Compound & Symmetry & Theory & Cell volume per atom [A^3/atom] & experimental value \\
\hline
N1 Se1 Ti3 & Cmcm & DFT (r2SCAN) & 13.4 & - \\
MgScNi & P4/mmm & DFT (PBEsol) & 17.3 & - \\
Ag1 As1 Li2 Se4 & I4̄2m & hybrid DFT (HSE06) & 24.3 & - \\
Ba1 O6 Sb1 Ta1 & P312 & DFT (r2SCAN) & 15.8 & - \\
lithium gallate (LiGaO₂) & R3m & DFT (r2SCAN) & 10.8 & LiGaO2 (Pna21): volume = 10.75 Å³/atom (diffraction) \\
Ga2SSe2 & Cm & PET-OMat-S+D3(BJ) (machine-learned potential) & 23.5 & - \\
Zn3Hg2Se2Te3 & Imm2 & MACE-MPA-0 (machine-learned potential) & 29.9 & - \\
Cd6 Mg4 S1 Se3 Te6 & C2 & SevenNet-0 (machine-learned potential) & 32.5 & - \\